Simulation summary

rhombohedral cadmium dichloride (R-3m); HSE06@PBE; computed energy band gap: 4.71 eV; vs expt.: band gap 6.4 eV (single crystal, near-normal-incidence reflectance)
C14 SrMg2 (P63/mmc), (10-10) surface, 16.7 Å film; PBE; DOS near E_F (about ±0.2 eV): 0.833 states/eV per atom
zincblende aluminum monophosphide (110) (F-43m), d_slab = 11.6 Å; PBEsol; γ_surf: 0.99 J/m^2
rocksalt lanthanum monoarsenide (Fm-3m); PBE+SOC (remark: doubtful); DOS near E_F (about ±0.2 eV): 0.100 states/eV per atom
CdIn (Cmmm), (010) surface, 4.7 Å film; revPBE (remark: doubtful: it includes the strain energy of another functional's geometry); γ_surf: 0.32 J/m^2
hexagonal TaGeC2 (10-10) (P63mc), d_slab = 5.6 Å; LDA; avg. NN distance r_NN: 1.962 Å; film thickness measured between the outermost atomic centers: 3.547 Å; closest atom–atom distance: 1.909 Å
rhombohedral K2Bi3Pb (R-3m); vdW-DF-cx; mean atomic volume: 35.7 Å³/atom
layered LiTiO2 (R-3m), zinc replacing lithium, site fraction 1/7; PBEsol; lattice parameter a: 2.883 Å; lattice parameter c: 14.95 Å; average nearest-neighbor distance at the 6-coordinate dopant site: 2.095 Å; atomic volume change ΔΩ/Ω_0: 1.276 %
cinnabar-type mercury(II) selenide (10-10), d_slab = 6.2 Å; MACE-MPA-0 (machine-learned potential); γ_surf: 0.24 J/m^2
monoclinic CaLaCu4Ge4 (C2/m); PBE; computed energy band gap: 0.00 eV
beta-tritin tetranitride (0001), d_slab = 8.6 Å; PBEsol; γ_surf: 1.72 J/m^2
Sn2Si3CGe4 (Imm2); PBE; DOS near E_F (about ±0.2 eV): 0.116 states/eV per atom
rhombohedral Zr3Ge3N8 (R3), antimony replacing zirconium, site fraction 1/6; PBEsol; lattice parameter a: 9.406 Å; lattice parameter c: 6.797 Å; average nearest-neighbor distance at the 4-coordinate dopant site: 2.112 Å; atomic volume change ΔΩ/Ω_0: 2.029 %
monoclinic Cd2Al4Se5S3 (Cm); r2SCAN+D3(BJ); computed energy band gap: 2.23 eV
rocksalt lanthanum monoselenide (001) (Fm-3m), d_slab = 12.2 Å; MACE-MPA-0 (machine-learned potential); γ_surf: 0.46 J/m^2
ScS (Immm); PBE; computed energy band gap: 0.00 eV; vs expt.: ScS (Fm-3m): band gap 0 eV (metallic, no gap)
monoclinic ZrTiP2Cl2 (Pm), sheet, N = 2 layers; HSE06; computed energy band gap: 1.85 eV
orthorhombic Sr3HfNb2O9 (Cmmm); PBE; DOS near E_F (about ±0.4 eV): 0.192 states/eV per atom
tetragonal NbMoCr2N2 (110) (P4mm), d_slab = 6.4 Å; LDA (remark: doubtful: it includes the strain energy of another functional's geometry); γ_surf: 2.59 J/m^2
pyrite-type ruthenium diselenide (001), d_slab = 5.9 Å; r²SCAN (remark: doubtful: it includes the strain energy of another functional's geometry); γ_surf: 1.04 J/m^2
Ru2CoCuAl8 (P4/mmm), Fe substituting for Ru (next to 8 Al and 2 Co), 1 in 8; PBE; lattice parameter a: 5.993 Å; lattice parameter c: 5.455 Å; average nearest-neighbor distance at the 10-coordinate dopant site: 2.500 Å; atomic volume change ΔΩ/Ω_0: -0.805 %
monoclinic Sn2GeSe6 (C2/m); MACE-MPA-0+D3(BJ) (machine-learned potential); formation energy from the elements: -0.33 eV per atom
triclinic HfSiC2 (P1), phosphorus replacing carbon (site 6 of 8), site fraction 1/16; PBEsol; lattice parameter a: 3.309 Å; unit-cell edge length b: 5.852 Å; lattice parameter c: 10.90 Å; average nearest-neighbor distance at the 4-coordinate dopant site: 2.395 Å; atomic volume change ΔΩ/Ω_0: 0.028 %
orthorhombic HInO2 (100) (Pmn21), d_slab = 5.0 Å; PBE0@PBE; ionisation energy: 7.79 eV